Calculated properties

MS2 run on CuGaS2 [#194] finished: orientationally averaged effective hole mass (harmonic average) = 0.636 m_e [experiment: CuGaS2 (I-42d): hole mass 0.69 m_e (single crystal, Hall-effect analysis)]
PBEsol run on LaScSi2O7 [#5], (010) plane strained biaxially by +0.8% finished: CBM effective mass = 2.16 m_e
PBEsol run on ZnSnO3 [#12] (remark: doubtful) finished: orientationally averaged effective hole mass (harmonic average) = 2.945 m_e
LDA run on CrCoAs [#129], (001) plane strained biaxially by +1.5% finished: electronic density of states near the Fermi level (within about 0.2 eV) = 1.112 states/eV per atom, spin polarization P close to the Fermi level = 58.87 %, largest atomic spin magnetic moment = 1.795 μ_B, strain energy Es = 6.293 meV/atom, half-trace of the in-plane stress tensor (compression negative) = 5.292 GPa
SevenNet-0+D3(BJ) (machine-learned potential) run on ordered Hf0.5Zr0.5Cl4 [#3] finished: minimum optical phonon frequency ω_min at the Γ point (imaginary modes negative) = 37.00 1/cm
PET-MAD-S 1.6 (machine-learned potential) run on ordered Ge0.875Si0.125 [#25], (100) plane strained biaxially by +3% (remark: without LO-TO splitting) finished: highest-frequency Γ mode without LO–TO splitting = 369 1/cm
revPBE run on ordered Ge0.1Si0.9 [#82] finished: orientationally averaged effective hole mass (harmonic average) = 0.208 m_e
HSE06 run on α-quartz SiO2 [P3221] finished: theoretical band-gap energy = 7.59 eV [experiment: band gap 9.0 eV (quartz, approximate)]